Simulation summary

* Mg₂ZnO₃ (P2₁/m, no. 11), neutral O vacancy defect (next to 3 Mg and 3 Zn), 24-atom cell: PBE+D3(BJ) computed widest gap near the Fermi level 2.241 eV, computed gap between filled and empty levels 2.241 eV
* LiSbSe₂ (Cm, no. 8): PBEsol computed band gap 0.18 eV
* ordered TaGe₀.₅Si₁.₅ (010) (Amm2, no. 38), 7.0 Å film: PBEsol surface energy 2.28 J/m²
* chalcopyrite AGS (110), 12.0 Å film: PBEsol computed smallest direct gap 1.515 eV [experimental value: bulk AgGaS2 (I-42d): band gap = 2.73 eV (direct)]
* NbWS₃Te (P3m1, no. 156), P substituting for S (site 1 of 3), 1 in 12: PBE+D3(BJ) substitution energy 1.73 eV
* SnGeSi (P3m1, no. 156), neutral Ge-on-Si antisite (next to 3 Ge and 1 Sn), 24-atom cell: LDA (remark: doubtful) density of states within about 0.4 eV of the Fermi level 0.067 states/eV per atom
* Hf8AlGa3 (P422): RPBE (remark: doubtful: it includes the strain energy of another functional's geometry) energy of formation -0.34 eV per atom
* Sb4Se3Te3 (Pm), sheet, 1 layer: HSE06@PBE (remark: doubtful) electron affinity 3.96 eV
* ordered Ta₀.₇₅Nb₀.₂₅C (Cmmm, no. 65): PBE lattice constant a 6.337 Å, lattice constant b 8.959 Å, lattice constant c 3.167 Å
* CoRuAl₂ (P4/mmm, no. 123): PBEsol energy of formation -0.62 eV per atom
* Cu₂Al₃ (P-3m1, no. 164): LDA computed band gap 0.00 eV
* hcp Rh (P63/mmc), (11-20) surface, 8.2 Å film: PBE work function 4.55 eV [experimental value: Rh (Fm-3m): work function = 4.58 eV (effective work function)]
* NaZn₁₃ (Fm-3c, no. 226): PBEsol lattice constant a 12.00 Å [experimental value: a = 12.284 Å (X-ray powder diffraction)]
* CsCl-type SmCd (110) (Pm-3m, no. 221), 5.4 Å film: PET-OMat-S (machine-learned potential) surface energy 0.82 J/m²
* ordered Sn₁.₅Si₁.₅N₄ (P-6, no. 174), In substituting for Si, 1 in 6: SevenNet-l3i5 (machine-learned potential) substitution energy 3.79 eV
* 1T-Nb₂CS₂ (P-3m1, no. 164): LDA density of states within about 0.2 eV of the Fermi level 0.262 states/eV per atom
* In₄Al₂Se₃S₃ (Cm, no. 8): PBE+D3 (remark: doubtful) mean electron mass 0.39 electron masses
* WC-type niobium mononitride (11-20) (P-6m2, no. 187), 13.2 Å film: PBEsol density of states within about 0.2 eV of the Fermi level 0.389 states/eV per atom
* HfMoN2 (P-6m2), neutral N vacancy, 36-atom cell: revPBE density of states within about 0.4 eV of the Fermi level 0.458 states/eV per atom
* cubic perovskite BZO, Hf substituting for Zr, 1 in 7: PBE lattice constant a 4.228 Å, mean distance from the doped site to its 6 nearest neighbours 2.105 Å, change in volume per atom -0.223 %
* beta-silicon carbide (110), 6.2 Å film, hydrogen-capped: HSE06@PBE ionization potential 5.79 eV
* β-cobalt: rev-vdW-DF2 density of states within about 0.2 eV of the Fermi level 1.163 states/eV per atom, mean Fermi velocity 3.696 10⁵ m/s, spin polarisation near the Fermi level -73.92 %, largest spin moment on one atom 1.595 μB [experimental value: Co (cubic close-packed (fcc), nanocrystalline, Fm-3m): ordered moment = 1.8 μB (film, 21.6 nm, for Co, 300 K, SQUID magnetometry)]
* tantalum(IV) sulfide (R-3m, no. 166): PBE+D3(BJ) volume 19.0 Å³ per atom [experimental value: TaS2 (Fmm2): volume = 35.06 Å³/atom (diffraction)]
* In₂GaAl₂P₅ (Cm, no. 8): PBE lattice constant a 13.31 Å, lattice constant b 4.010 Å, lattice constant c 9.852 Å
* Zn₆SeTe₅ (100) (C2, no. 5), 6.4 Å film: PW91 ionization potential 5.32 eV
* AgAl (P-6m2): PBEsol density of states within about 0.4 eV of the Fermi level 0.228 states/eV per atom
* corundum-type indium sesquioxide (R-3c, no. 167): HSE06 computed widest gap near the Fermi level 2.732 eV, computed gap between filled and empty levels 2.732 eV [experimental value: optical gap = 3.7 eV (corundum (α))]
* ordered Zr₀.₅Ti₀.₅Si (100) (Pmn2₁, no. 31), 9.3 Å film: RPBE (remark: doubtful: it includes the strain energy of another functional's geometry) surface energy 1.66 J/m²
* Hf₄Zr₃ScSi₄Ge₄ (Cm, no. 8): PBEsol energy of formation -0.88 eV per atom
* kesterite-type CZGSe, neutral Cu-on-Ge antisite, 32-atom cell: r2SCAN computed gap between filled and empty levels 0.000 eV
* CuGaS2 (Pmn21), (100) surface, 3.8 Å film: PW91 (remark: doubtful: it includes the strain energy of another functional's geometry) surface energy 0.32 J/m²
* Al₃Sb₂As (I-4m2, no. 119): PBE volume 27.9 Å³ per atom